DFT results

AgCu3Ni2Sn2 (space group Amm2), at 4 GPa; GGA-PBE; a-axis length: 4.355 angstrom; lattice parameter b: 5.634 angstrom; c-axis length: 9.360 angstrom; mass density: 9.447 g/cm³; average nearest-neighbor distance: 2.620 angstrom; shortest Cu–neighbor distance in the first coordination shell: 2.558 angstrom
In$_{2}$O (space group Pn$\bar{3}$m, #224); MACE-MPA-0 (machine-learned potential); single-crystal elastic constant C11: 40.23 GPa; single-crystal elastic constant C12: 35.54 GPa; single-crystal elastic constant C44: -5.21 GPa
TaNbAsBi (space group Imm2, #44); PET-OMAD-S (machine-learned potential); volume per atom: 19.7 Å³ per atom
CuAl (space group P4/mmm, #123), +2% biaxial strain in the (110) plane, other dimensions held; r²SCAN (remark: without LO-TO splitting); highest optical phonon frequency at Γ: 247 cm⁻¹
Zn$_{3}$HgS$_{4}$ (space group P3m1, #156); GGA-PBEsol; a-axis length: 3.858 angstrom; c-axis length: 12.83 angstrom; mass density: 5.272 g/cm³; average nearest-neighbor distance: 2.344 angstrom; shortest Hg–neighbor distance in the first coordination shell: 2.497 angstrom; longest Hg bond length in the first coordination shell: 2.504 angstrom
Ti$_{4}$TaC$_{5}$ (space group R$\bar{3}$m, #166), -0.75% biaxial strain in the (0001) plane; GGA-PBE; density of states within about 0.2 eV of the Fermi energy: 0.216 states/eV per atom
Si$_{3}$Ge$_{3}$N$_{8}$ (space group R3, #146), +1.5% uniaxial strain along [0001]; GGA-PBEsol; a-axis length: 9.380 angstrom; c-axis length: 5.864 angstrom; mass density: 4.618 g/cm³; average nearest-neighbor distance: 1.774 angstrom; shortest Si–neighbor distance in the first coordination shell: 1.744 angstrom; longest Si bond length in the first coordination shell: 1.792 angstrom
AlBN$_{2}$ (space group P3m1, #156), -4.5% biaxial strain in the (0001) plane, other dimensions held; GGA-PBE; lowest zone-centre optic mode frequency (negative when imaginary): 136.2 cm⁻¹; mean high-frequency relative permittivity: 4.805
Zr$_{2}$BiNaO$_{6}$ (space group Amm2, #38); WC; theoretical smallest direct gap: 3.726 eV
Ge$_{5}$SiN$_{8}$ (space group R$\bar{3}$m, #166); PET-OMAD-S (machine-learned potential); formation energy per atom: -0.32 eV atom⁻¹
Rh$_{4}$TaScLi$_{2}$ (space group R$\bar{3}$m, #166); MACE-MPA-0 (machine-learned potential); volume per atom: 14.6 Å³ per atom
chalcopyrite MgSiN$_{2}$, -2.25% uniaxial strain along [110]; GGA-PBE; volume per atom: 10.7 Å³ per atom
TaLuO$_{4}$ (space group P$\bar{4}$m2, #115); HSE06@PBE; theoretical E$_{gap}$: 4.52 eV
NiPd$_{2}$PtGe$_{4}$ (space group Pm, #6); PET-OMat-S (machine-learned potential); Voigt–Reuss–Hill shear modulus: 43.97 GPa; E$_{VRH}$: 118.1 GPa
AlGaO$_{3}$ (space group R$\bar{3}$, #148); HSE06@PBE; theoretical E$_{gap}$: 5.87 eV; vs expt.: AlGaO3 (alloy, R-3c): band gap 6.45 eV (film, XPS energy-loss onset)
TaYO$_{4}$ (space group P$\bar{4}$m2, #115), at 3 GPa; r2SCAN+SOC; volume per atom: 11.2 Å³ per atom; vs expt.: TaYO4 (P2/c) at ambient pressure: volume 12.22 Å³/atom (diffraction)
AgAsSe$_{2}$ (space group P4/mmm, #123); DFT-LDA; volume per atom: 19.9 Å³ per atom; vs expt.: AgAsSe2 (R-3m): volume 22.54 Å³/atom (diffraction)
Mo$_{4}$Se$_{7}$Te (space group Cm, #8), -1% uniaxial strain along [001]; r2SCAN+D3(BJ); volume per atom: 21.0 Å³ per atom
VNb2TaO8 (space group Cmm2), -1% biaxial strain in the (001) plane; PET-OMat-S (machine-learned potential); E(ε) − E(0): 2.302 meV per atom; mean in-plane normal stress in the tension-positive convention: -3.039 GPa
Sc$_{5}$YN$_{6}$ (space group P$\bar{3}$m1, #164); PET-OMAD-S (machine-learned potential); Voigt–Reuss–Hill shear modulus: 156.2 GPa; E$_{VRH}$: 369.8 GPa; single-crystal elastic constant C11: 400.4 GPa; single-crystal elastic constant C12: 93.45 GPa; single-crystal elastic constant C13: 88.80 GPa; single-crystal elastic constant C33: 410.6 GPa
Na5EuNbAs4 (space group Cc); PBE+U; formation energy per atom: -0.62 eV atom⁻¹
V$_{2}$O$_{5}$ (space group I4/mmm, #139); GGA-PBEsol; formation energy per atom: -2.18 eV atom⁻¹; vs expt.: V2O5 (Pmmn): formation enthalpy -1600 kJ/mol (298 K)
FeGe$_{2}$ (space group P4/mmm, #123); r²SCAN; density of states within about 0.2 eV of the Fermi energy: 0.440 states/eV per atom; Fermi velocity averaged over the Fermi surface: 3.827 10⁵ m/s; spin polarisation near the Fermi level: -36.22 %; maximum local spin moment: 1.825 μ_B; vs expt.: FeGe2 (I4/mcm): ordered moment 1 μB (for Fe, 4.2 K, approximate)
BaSrZr2O6 (space group R3m); MACE-MPA-0+D3(BJ) (machine-learned potential); volume per atom: 14.9 Å³ per atom